First-principles data

Within LDA, TiReFeIr in P4mm, no. 99 is found to have a cell volume per atom of 13.3 A^3/atom.

Within PBEsol, Ba3ZrTi2O9 in Pmm2, no. 25 (+2% uniaxial strain along [001]) is found to have an electron effective mass m* of 0.71 m_0.

Nb2ZrTi2N5 in Cm, no. 8 (on the lattice of Hf2ZrTi2N5) was studied in PBE, where its mean nearest-neighbour distance equals 2.155 angstrom and its mean distance d_avg of the 6 nearest atoms from the Nb site equals 2.243 angstrom.

Within PET-OMat-S (machine-learned potential), Ga4AsSb2P in Pm (remark: without LO-TO splitting) is found to have a highest Γ-point phonon frequency of 314 cm-1.

Al2CoCu in P4/mmm, no. 123 was studied in PET-OMat-S (machine-learned potential), where its wavenumber of the lowest-lying optical phonon at the Brillouin zone centre (negative if imaginary) equals 148.6 cm-1.

When VOCl (Pmmn) is measured, the ordered moment is 1.3 μB (for V, roughly, at 2 K, by neutron diffraction, on a powder). VOCl in Pmmn, no. 59 (+1.5% biaxial strain in the (001) plane) was studied in rVV10, where its maximum atom-resolved spin moment equals 1.510 μB, its E(ε) − E(0) equals 4.191 meV/atom and its average in-plane stress (tensile positive) equals 2.610 GPa.

Within PBEsol, AgAl in P-6m2, no. 187 (+1% biaxial strain in the (0001) plane) is found to have a D(E) averaged from about 0.2 eV below to about 0.2 eV above EF of 0.251 states/eV per atom, a Fermi velocity averaged over the Fermi surface of 9.739 10⁵ m/s, an E(ε) − E(0) of 1.548 meV/atom and an average in-plane stress (tensile positive) of 1.333 GPa.

Na9Ga4 in Cmcm (+3% biaxial strain in the (001) plane, other dimensions held) was studied in PBEsol (remark: doubtful), where its D(E) averaged from about 0.4 eV below to about 0.4 eV above EF equals 0.408 states/eV per atom.